Simulation summary

AuCo2Sn (space group #187), alternating spin-up and spin-down (0001) planes; PBE; largest spin moment on one atom: 0.000 μB
CsMn2Ta3O10 (space group #123); r2SCAN; largest spin moment on one atom: 4.620 μB
K3Re2OBr10 (space group #139), ε = -3% along [001], all other strain components zero; PBEsol; largest spin moment on one atom: 1.098 μB; energy relative to the unstrained cell: 2.443 meV/atom; uniaxial stress, positive in tension: -0.897 GPa
rhombohedral BiFeO3, +2% (0001) biaxial strain; PBEsol; largest spin moment on one atom: 3.650 μB; vs experiment: unstrained BiFeO3 (R3c): ordered moment = 3.8 μB (for Fe, approximate)
Li4RuIrO6 (space group #5), +0.8% (010) biaxial strain; PBE; largest spin moment on one atom: 1.666 μB; energy relative to the unstrained cell: 0.482 meV/atom; mean in-plane stress, positive in tension: 1.419 GPa
MnAl (space group #221), with the lattice vectors of MnZn; r2SCAN; largest spin moment on one atom: 3.298 μB; vs experiment: unstrained MnAl (τ, P4/mmm): ordered moment = 1.94 μB (for Mn)
In2Cr4O9 (space group #55); PBE+U; largest spin moment on one atom: 2.940 μB
K6MnO4 (space group #186), ferromagnetic configuration; r2SCAN; largest spin moment on one atom: 3.871 μB
B2 MnPd (space group Pm-3m), +1.5% biaxial strain in the (001) plane; SCAN (remark: doubtful: the cells may differ in a second way, such as a distortion that only some of them made, so their differences needn't come from the stated change); largest spin moment on one atom: 4.104 μB; vs experiment: unstrained MnPd (P4/mmm): ordered moment = 4.4 μB (for Mn, neutron diffraction)
CdCl2-type NiCl2 (space group #166), -1.5% (0001) biaxial strain; PBE+D3(BJ); largest spin moment on one atom: 1.438 μB; energy relative to the unstrained cell: 3.740 meV/atom; mean in-plane stress, positive in tension: -1.889 GPa; vs experiment: unstrained NiCl2 (R-3m): ordered moment = 2.11 μB (for Ni)
RbLi2CrO3 (space group #63); PBE+U; largest spin moment on one atom: 3.040 μB
PbMn3Cr4O12 (space group #204); r2SCAN; largest spin moment on one atom: 3.830 μB